- In$_4$BiSb$_3$ (P$\bar{4}$3m): r2SCAN+rVV10 bulk modulus 44 GPa
- HgAgAsO4 (Fdd2, No. 43): DFT (r2SCAN) bulk modulus 69 GPa
- Bi$_2$SnTe$_4$ (R$\bar{3}$m): r2SCAN+rVV10 bulk modulus 32 GPa; vs expt.: bulk modulus 35 GPa (synchrotron powder XRD in a diamond anvil cell)
- HoCrO$_4$Br (P$\bar{1}$): r2SCAN+U bulk modulus 71 GPa
- Ga$_2$TeS$_2$ (I4$_1$md): DFT (r2SCAN) bulk modulus 30 GPa
- Gd$_2$HgO$_4$ (P$\bar{3}$m1): DFT (r2SCAN) bulk modulus 116 GPa
- K$_4$Ta$_3$NbO$_{12}$ (R$\bar{3}$m): DFT (r2SCAN) bulk modulus 206 GPa
- Pt$_2$InTe$_3$ (P$\bar{3}$m1): r2SCAN+rVV10 bulk modulus 56 GPa
- TiGeO$_4$ (I4$_1$md): DFT (r2SCAN) bulk modulus 242 GPa
- KHf$_4$Se$_8$ (R$\bar{3}$m): DFT (r2SCAN) bulk modulus 22 GPa
- ordered Hf$_{0.5}$Zr$_{2.5}$N$_2$ (C2/m): DFT (r2SCAN) bulk modulus 192 GPa
- Sc$_4$SbS$_3$ (P6$_3$/mmc): r2SCAN+rVV10 bulk modulus 98 GPa
- Sc$_3$NiSn$_2$ (Pnma): r2SCAN+rVV10 bulk modulus 84 GPa
- CrUO$_4$ (Pbcn): r2SCAN+U bulk modulus 194 GPa
- Zr$_2$O (P$\bar{3}$m1): DFT (r2SCAN) bulk modulus 172 GPa
- MgTeO$_4$ (P2/c): r2SCAN+rVV10 bulk modulus 146 GPa